Simulation summary

Task: estimate the GFN1-xTB (tight binding) result for AlIn4P5 (R3m, no. 160).
Answer: volume per atom 25 A^3/atom

Q: What does PBEsol give for NbTaP2 (Pmm2, no. 25) (-3% (001) biaxial strain, out-of-plane dimension fixed)?
A: The strain-induced change in total energy is 50.95 meV/atom and the average in-plane stress (tensile positive) is -18.49 GPa.

Task: estimate the PBE result for AlBN2 (R3m, no. 160) (+2% (0001) biaxial strain, out-of-plane dimension fixed).
Answer: conduction-band effective mass 0.43 m₀

Task: estimate the PBE result for WVC2 (P-6m2, no. 187).
Answer: lowest zone-center optical phonon frequency (negative if imaginary) 242.5 1/cm

Task: estimate the PBE result for Ge.
Answer: theoretical density 5.032 g/cm3, average nearest-neighbour interatomic distance 2.497 Å, unit-cell edge length a 5.766 Å and average Ge-site bond length (4 nearest neighbors) 2.497 Å
In the lab, it shows a density of 5.32 g/cm³ (diamond, 298 K) and a = 5.66 Å.

Task: estimate the PBE result for LiSiNO (Pca21) (-2.4% uniaxial strain along [010]).
Answer: unit-cell edge length a 5.258 Å, length of lattice vector b 6.257 Å, lattice constant c 4.805 Å, theoretical density 2.732 g/cm3, average nearest-neighbour interatomic distance 1.718 Å and d_min(N–first shell) 1.764 Å
In the lab, LiSiNO (Pca21) shows a = 5.199, b = 6.389, c = 4.74 Å (on the paper's own axes).

Task: estimate the GW (G0W0@PBEsol) result for AlAuSe2 (Pmn21, no. 31).
Answer: computed smallest direct gap 0.917 eV

Task: estimate the RPBE result for Ti2LiO4 spinel (+1.5% biaxial strain parallel to (001)).
Answer: N(E) within ~0.4 eV of EF 0.372 states/eV per atom, strain-induced change in total energy 2.878 meV/atom and average in-plane stress (tensile positive) 2.749 GPa

Task: estimate the MACE-MPA-0 (machine-learned potential) result for MgS (P4/nmm, no. 129) (at 2 GPa).
Answer: volume per atom 19 A^3/atom
When MgS (Fm-3m) at ambient pressure is measured, the volume is 17.61 Å³/atom (diffraction).

Q: What does PBEsol give for ScLa (P4/mmm, no. 123) (+2% biaxial strain parallel to (001))?
A: The unit-cell edge length a is 3.690 Å, the lattice constant c is 4.250 Å, the theoretical density is 5.275 g/cm3, the average nearest-neighbour interatomic distance is 3.365 Å, the d_min(La–first shell) is 3.365 Å and the maximum first-shell bond length around lanthanum is 3.690 Å.

Q: What does r2SCAN give for NbCoLiO4 (P4322, no. 95)?
A: The maximum spin magnetic moment on a single atom is 2.640 μB.

Q: What does SevenNet-0 (machine-learned potential) give for Nb2HfCN2 (P3m1, no. 156)?
A: The ΔHf is -1.1 eV per atom.